DFT results

Formula; Space group; Case; Method; Remark; Result; measured
TaW4MoN6; P3m1; neutral N vacancy (site 3 of 6), 48-atom cell; DFT-r2SCAN; -; "average outward displacement of the defect's nearest neighbors -0.041 Å; largest host-atom relaxation distance 0.132 Å"; -
monoclinic Hf3Zr2N5; Cm; neutral zirconium vacancy (V_Zr) (site 1 of 2), 30-atom cell, from the pure elements; r2SCAN+SOC; doubtful: it includes the strain energy of another functional's geometry; formation enthalpy 3.16 eV; -
orthorhombic CaAuAl2(001) surface; Cmcm; 3.5 Å film; DFT-r2SCAN; -; "⟨dNN⟩ 2.665 Å; film thickness t from the outermost nuclear positions 2.570 Å; minimum atomic pair distance r_min 2.570 Å"; -
monoclinic YNiAu; P21/c; -; HSE12s; -; DOS within ~0.4 eV of EF 0.499 states/eV per atom; -
BaCrO4; Cmcm; (001) surface, 11.9 Å film; TASK; -; calculated energy gap 3.16 eV; bulk BaCrO4 (Pnma): band gap = 2.63 eV (powder, UV-visible diffuse reflectance)
MgHg4Te5; R3m; (010) surface, 6.9 Å film; HISS; doubtful: the cell's symmetry or starting geometry may have kept it from a lower structure; calculated smallest valence-to-conduction band gap at the same k-point 1.873 eV; -
MgZr2Mo; P4/mmm; (110) surface, 4.8 Å film; DFT-r2SCAN; -; vacuum work function 3.83 eV; -
orthorhombic ScZnSn(100) surface; Pnma; 13.3 Å film; DFT (LDA); doubtful: it includes the strain energy of another functional's geometry; surface energy γ 1.62 J m-2; -
tetragonal SnGe2(001) surface; I41/amd; 18.0 Å film, hydrogen-capped; PBEsol+D3; -; vacuum work function 4.34 eV; -
tetragonal Ti5In4Ga(110) surface; P4/mmm; 8.3 Å film; vdW-DF3-opt2; -; DOS within ~0.2 eV of EF 1.205 states/eV per atom; -
hexagonal Ba3Ca(11-20) surface; P-6m2; 4.2 Å film; vdW-DF3-opt2; doubtful: a label or description may not fit the structure that was computed; DOS within ~0.2 eV of EF 1.927 states/eV per atom; -
tetragonal Cu5Al4(110) surface; I4/mmm; 16.7 Å film; DFT-PBEsol; -; surface energy γ 1.51 J m-2; -